## K4Ni3O6 in C2/m, spin polarisation off
r2SCAN+U results
average volume per atom: 16.2 A^3/atom

## N4NiTi6 in Cmcm
r²SCAN results
average volume per atom: 10.9 A^3/atom

## Ba2Ge2O7Zn in P-42_1m
HSE06 results
average volume per atom: 16.3 A^3/atom

## La7O30Ta3W4 in P-1
HSE06 results
average volume per atom: 13.2 A^3/atom

## LaCu2Sb2 in Cmcm
r2SCAN+rVV10 results
average volume per atom: 22.1 A^3/atom

## dolomite CaMg(CO3)2 in R-3
r2SCAN+rVV10 results
average volume per atom: 10.5 A^3/atom
observed: volume = 10.65 Å³/atom (diffraction)

## BrFTl in Pm
r²SCAN results
average volume per atom: 25.7 A^3/atom

## Y3AuAl3 in C2/m
r²SCAN results
average volume per atom: 23.4 A^3/atom

## Fe2O5P in C2/c
r2SCAN+U results
average volume per atom: 11.2 A^3/atom
observed: volume = 11.10 Å³/atom (diffraction)

## orthorhombic AgAlO2
r²SCAN results
average volume per atom: 12.7 A^3/atom
observed: volume = 12.73 Å³/atom (diffraction)

## Mg2SSe2Zn in Cc
r²SCAN results
average volume per atom: 23.8 A^3/atom

## Cu3Ge5K2O14 in P-1
r2SCAN+U results
average volume per atom: 13.5 A^3/atom

## Sb2Se5Sn2 in P-3m1
optB86b-vdW results
average volume per atom: 27.1 A^3/atom

## double perovskite La2LiO6Sb
HSE06 results
average volume per atom: 12.9 A^3/atom
observed: volume = 12.81 Å³/atom (diffraction)

## AgTeY2 in R-3m
HSE06 results
average volume per atom: 28.1 A^3/atom

## INZn2 in Pnma
r2SCAN+rVV10 results
average volume per atom: 19.5 A^3/atom